DFT results

Crystal	Space group	Case	Functional	Result	observed
tetragonal HfO2PbS	P4/mmm, #123	12 GPa	DFT (PBE)	calculated smallest valence-to-conduction band gap at the same k-point 1.371 eV	-
Co3C	Pnma	-	DFT-LDA	magnetic moment 0.67 Bohr magnetons per atom	-
monoclinic Mo3Se3Te5W	Pm, #6	-3% (001) biaxial strain	DFT-LDA	calculated E_gap 0.00 eV	-
trigonal Cd3Se2Te4Zn3	P3m1, #156	-	DFT (PBE)	cell volume per atom 30.5 A^3/atom	-
B3 calcium sulfide	-	-	DFT-LDA	calculated E_gap 3.35 eV	CaS (Fm-3m): band gap 4.4 eV
cubic Sb4Si3	Fd-3m, #227	-	DFT (PBEsol)	cell volume per atom 25.7 A^3/atom	-
rutile titanium dioxide	-	+2% [001] uniaxial strain	GFN1-xTB (tight binding)	cell volume per atom 9.3 A^3/atom	unstrained TiO2 (P42/mnm): volume 10.39 Å³/atom (300 K, diffraction)
B2Al2Sb3As	R3m	-	TPSS	density of states within about 0.2 eV of the Fermi energy 0.082 states/eV per atom	-